crystal; space group; case; method; remark; electron band mass [m₀]; experiment
zinc blende ZnS; F-43m; -; PBEsol; -; 0.17; electron mass 0.2 m_e (infrared cyclotron resonance in pulsed fields)
tetragonal rutile tin dioxide; -; at 6 GPa; PBE+SOC; -; 0.20; SnO2 (rutile, P42/mnm) at ambient pressure: electron mass 0.24 m_e
Li3AgCl4; Pm-3m; -; r2SCAN+D3(BJ); -; 0.35; -
rock-salt RbI; Fm-3m; at 4 GPa; GLLB-SC; -; 0.49; RbI (Fm-3m) at ambient pressure: electron mass 0.365 mₑ (the bare band mass, the polaron's being 0.72)
3C-silicon carbide; F-43m; under biaxial strain of +0.5% in the (001) plane; PBEsol; doubtful: the result may have an error that comes from the set-up or the analysis; 0.29; unstrained SiC (zincblende, F-43m): electron mass 0.31 m_e
GaAl3N4; I-42m; -1.5% biaxial strain in the (100) plane; GLLB-SC; -; 0.31; -
SnSi3O8; Immm; -; PBEsol; -; 0.34; -
calcium cyanamide; R-3m; -; PBEsol; -; 0.60; -
ScAlN2; R-3m; -; r2SCAN+rVV10; -; 0.38; -
HfPtSi; F-43m; under biaxial strain of +2.4% in the (001) plane; vdW-DF-C09; -; 1.20; -
BaAlGeH; P3m1; under biaxial strain of -2% in the (0001) plane; BLYP; -; 0.41; -
MgCdTe2; P-4m2; -; PBE; -; 0.12; -
AlB2N2P; I-4m2; -1.2% biaxial strain in the (001) plane; r2SCAN; -; 0.34; -
MgHgS2; P-4m2; under biaxial strain of +2% in the (001) plane; r2SCAN; -; 0.18; -
rock salt calcium oxide; -; at 4 GPa; r2SCAN; -; 0.55; CaO (phase not stated) at ambient pressure: electron mass 0.68 m_e (700 to 800 K, polaron, Hall mobility)
TiSiC2; P-4m2; +2% biaxial strain in the (110) plane; rSCAN; -; 0.51; -
CsK2P; Fm-3m; -; r2SCAN; -; 0.21; -
Mg3ZnO4; Pm-3m; -1% biaxial strain in the (001) plane; PBEsol+D3(BJ); -; 0.28; -
rock salt calcium sulfide; -; -; WC; -; 0.40; -
MgZnSe2; P63mc; -; PBEsol; -; 0.13; -
GaAl2Sb2As; I-4m2; -; PBE; -; 0.04; -
InB3N4; P-43m; -; PBEsol+D3; -; 0.87; -
indium(I) bromide; Cmcm; at the lattice parameters of InI; LDA; -; 0.25; -
TaInN2; P3m1; -; PBEsol; doubtful: the gap is so narrow that the bands may be inverted; 0.29; -
Rb3LiI4; Pm-3m; -; LDA; -; 0.37; -
potassium phosphide; Fm-3m; -; r2SCAN; -; 0.20; -
2H-germanium carbide; -; -; WC; -; 0.34; -
BaCu2Se2; I4/mmm; -; r2SCAN+SOC; -; 0.26; -
β-lithium antimonide; -; +3.6% shear deformation between [001] and [110]; GLLB-SC; doubtful: differences from other cells or methods may come from unequal k-meshes, smearings or other settings; 0.36; -
Sc2InN3; I4/mmm; (001)-plane biaxial strain: +1.5%, cell clamped out of plane; LDA; -; 0.30; -
InGaAlP3; Imm2; -; MS2; doubtful; 0.37; -
InAl2P2As; I-4m2; on the lattice of InAl2P2Sb; mBJ; -; 0.15; -